At the PBE level, Mg3S2Te in P3m1, no. 156 shows a CBM effective mass of 0.24 m_e.

At the r2SCAN level, V2TaO6 in P4_2nm, no. 102 shows a magnetic moment of 0.33 μB/atom.

At the LDA level, Ag3In4 in I4/mmm shows a calculated band gap of 0.00 eV.

At the PBEsol level, cubic SnP (-4.5% strain along [001], no Poisson relaxation) (remark: without LO-TO splitting) shows a maximum zone-center phonon frequency (no LO-TO splitting) of 253 cm^-1.

According to LAK, Ta5C2N3 in R-3m, no. 166 (at a pressure of 8 GPa) has a calculated band gap of 0.00 eV.

At the PBE level, hexagonal Pd2Ge in P-62m, no. 189 (ε_biax = +3% in the (0001) plane, all other strains zero) shows a DOS near EF (about ±0.2 eV) of 0.253 states/eV per atom, a total energy per atom referenced to zero strain of 26.70 meV/atom and a mean in-plane stress σ∥ (positive = tensile) of 8.321 GPa.

At the PBEsol level, WO3 in P4/nmm (-3% biaxial strain in the (001) plane) shows a calculated band gap of 0.51 eV. Measurements on unstrained WO3 (γ, monoclinic I) find a band gap of 2.6 eV (298 K).

At the r2SCAN level, B1 ScN shows a calculated band gap of 0.34 eV. Experiment gives it a band gap of 0.9 eV.

According to PW91, MoAg in Cmmm (-2.4% biaxial strain in the (010) plane) (remark: doubtful: it relaxed to a cell whose proportions differ from the given one's by over 8%) has a calculated band gap of 0.00 eV.

According to PBE, Al2PAs in P3m1 has a total (electronic + ionic) dielectric constant of 11.0.

According to LDA, Pd8Ge3Si in Pmm2 has a DOS near EF (about ±0.4 eV) of 0.442 states/eV per atom.

At the optB88-vdW level, LiCuClBr in P3m1 shows a calculated band gap of 0.98 eV.

At the PBE level, delta′-Ti2N (biaxial ε∥ = +1.5%, (001) plane) shows an atomic volume of 13.0 A^3/atom. Experimentally, unstrained Ti2N (I41/amd) has a volume of 12.58 Å³/atom (diffraction).

At the WC level, ordered TiSi0.5Ge1.5 in C2, no. 5 shows a calculated band gap of 0.00 eV.

At the r2SCAN level, ordered Zr0.5Ti0.5Nb2N3 in C2, no. 5 shows a shortest Nb–neighbor distance in the first coordination shell of 2.139 Å and a distance from Nb to its farthest first-shell neighbor of 2.306 Å.

At the PBE level, a 2D sheet of NbAlAs2Br2 (in-plane εxx = εyy = -0.8%) shows a calculated band gap of 0.44 eV.